DFT results

Crystal; Symmetry; Case; expt.; Theory; Result
RhBO3; R-3c; -; a = 4.615, c = 14.349 Å (calcite); PBEsol; "lattice parameter a 4.640 Å; lattice parameter c 14.28 Å; crystallographic density Dx 6.051 g/cm^3; ⟨dNN⟩ 1.508 Å"
L12 Co₃V; -; -; a = 3.562 Å (polycrystal, X-ray diffraction); r²SCAN; "lattice parameter a 3.477 Å; crystallographic density Dx 8.996 g/cm^3; ⟨dNN⟩ 2.459 Å; smallest first-neighbour distance of cobalt 2.459 Å; maximum distance from Co to its first-shell neighbors 2.459 Å"
ordered K₁.₇₅Na₀.₂₅O; Imm2, No. 44; -; -; r²SCAN; "lattice parameter a 8.264 Å; lattice parameter b 8.591 Å; lattice parameter c 8.194 Å; crystallographic density Dx 2.059 g/cm^3; ⟨dNN⟩ 2.524 Å"
C₁₆H₁₂N₈Se₂; P1̄, No. 2; external pressure of 1.5 GPa; -; HSE06+D3; "lattice parameter a 5.422 Å; lattice parameter b 7.357 Å; lattice parameter c 9.650 Å; crystallographic density Dx 2.106 g/cm^3; ⟨dNN⟩ 1.192 Å; smallest first-neighbour distance of hydrogen 1.028 Å"